First-principles data

[PET-OMat-S (machine-learned potential)] Ga1 Ge1 Ni4 Sr2 in Pmm2, no. 25, SL with (m, n) = (1, 1): shear modulus (Hill average) = 24.79 GPa, Young's modulus (Hill average) = 64.94 GPa, highest zone-centre vibration of the computed cell = 285.8 cm⁻¹, Poisson's ratio (Hill average) = 0.310, longitudinal speed of sound in a polycrystal = 3.909 km/s, transverse speed of sound in a polycrystal = 2.052 km/s
[HSE] Cu6 In1 Sn1 in P4/nmm, no. 129, SL with (m, n) = (2, 2): formation energy = 0.0 eV per atom
[PET-OMat-S (machine-learned potential)] Al1 Ga1 S1 Se2 in Pmm2, no. 25, SL with (m, n) = (2, 2): bulk modulus = 27 GPa
[r²SCAN] Ni3 Pd1 in P6_3/mmc, no. 194: magnetic moment = 0.6 μB per atom; vs lab value: Ni0.75Pd0.25 (alloy, Fm-3m): saturation moment per atom = 0.59 μB
[r²SCAN] Mn1 Se1 in P6_3/mmc, no. 194 (remark: not the ground state; doubtful: it relaxed to a cell whose proportions differ from the given one's by over 8%): magnetic moment = 2.5 μB per atom
[SevenNet-l3i5 (machine-learned potential)] Cd1 N4 Ni1 Sn2 in I-4, no. 82, SL with (m, n) = (1, 1): elastic Debye temperature = 310.1 K
[r²SCAN] Au3 Nb1 Zn2 in P4/mmm, no. 123: lattice constant a = 2.986 Å, lattice constant c = 10.95 Å, density = 13.86 g/cm³, mean distance to the nearest neighbour = 2.769 Å, mean distance from Nb to its 12 nearest neighbours = 2.916 Å
[AM05] O8 Si2 Sn1 Zr1 in I-4, no. 82, SL with (m, n) = (1, 1) (remark: doubtful): hole mass (harmonic mean over directions) = 1.490 m_e
[PET-OMAD-S (machine-learned potential)] Ca2Sn2AsP in P4mm: shear modulus (Hill average) = 19.99 GPa, Young's modulus (Hill average) = 52.40 GPa, elastic constant C11 = 78.35 GPa, elastic constant C12 = 48.45 GPa, elastic constant C13 = 15.59 GPa, elastic constant C33 = 99.62 GPa
[r²SCAN] T-YTaO4 in I41/a: density = 7.472 g/cm³, mean distance to the nearest neighbour = 1.959 Å, lattice constant a = 5.203 Å, lattice constant c = 10.96 Å, mean distance from Ta to its 4 nearest neighbours = 1.883 Å; vs lab value: YTaO4 (phase not stated): density = 7.5 g/cm³ (Nb-activated phosphor)
[TM] Pd4 Ti1 Zr1 in Cmmm, no. 65 (remark: doubtful: it includes the strain energy of another functional's geometry): formation energy = -0.6 eV per atom
[GGA-PBEsol] gamma-TiAl: volume = 16 Å³ per atom
[LDA] Ru3 Ta4 W1 in P4/mmm, no. 123: density of states within about 0.4 eV of the Fermi level = 0.898 states/eV per atom
[r²SCAN] Ba1 Ca1 Ge2 Hg2 in P-6m2, no. 187, SL with (m, n) = (2, 2): density = 7.390 g/cm³, mean distance to the nearest neighbour = 2.900 Å, lattice constant a = 4.626 Å, lattice constant c = 17.55 Å, mean distance from Ba to its 12 nearest neighbours = 3.606 Å, mean distance from Ca to its 12 nearest neighbours = 3.319 Å
[PBEsol+DMFT] Fe1 Ga2 Mn1 Ni4 in P4/mmm, no. 123: largest lasting moment of a d shell in the paramagnet = 3.344 μB, largest instantaneous moment of a d shell = 3.531 μB
[GGA-PBEsol] ReMoB2 in I-4m2, 1 + 1 superlattice: density of states within about 0.4 eV of the Fermi level = 0.452 states/eV per atom
[HSE12] Mg2Pt2AlGa in P-3m1, 2 + 2 superlattice: density of states within about 0.4 eV of the Fermi level = 0.247 states/eV per atom
[LDA] Ag3 Ca4 Cu3 Ga2 in R-3m, no. 166, SL with (m, n) = (1, 1): density of states within about 0.4 eV of the Fermi level = 0.504 states/eV per atom
[PET-OMat-S (machine-learned potential)] Ni1 Ti2 in I4/mmm, no. 139: formation energy = -0.3 eV per atom; vs lab value: Ni1 Ti2 (Fd-3m): formation enthalpy = -20 kcal/mol (298 K)
[GGA-PBEsol] A15 Ta3Sb: density of states within about 0.4 eV of the Fermi level = 0.534 states/eV per atom
[HSE] C2 Co1 Sc1 in Amm2, no. 38: density of states within about 0.4 eV of the Fermi level = 0.211 states/eV per atom, shear modulus (Hill average) = 98.32 GPa, Young's modulus (Hill average) = 252.6 GPa, Poisson's ratio (Hill average) = 0.284, longitudinal speed of sound in a polycrystal = 7.950 km/s, transverse speed of sound in a polycrystal = 4.363 km/s
[MACE-MPA-0 (machine-learned potential)] Ga1 Ir1 V6 in F4_132, no. 210, SL with (m, n) = (2, 2): formation energy = -0.4 eV per atom
[HSE] Hf2 P1 Sc1 in Cmcm, no. 63: volume = 20 Å³ per atom
[PET-OMat-S (machine-learned potential)] Au1 Cu1 Ti1 in P6/mmm, no. 191, SL with (m, n) = (1, 1): shear modulus (Hill average) = 42.18 GPa, Young's modulus (Hill average) = 114.6 GPa, elastic constant C11 = 230.6 GPa, elastic constant C12 = 141.6 GPa, elastic constant C13 = 55.51 GPa, elastic constant C33 = 255.8 GPa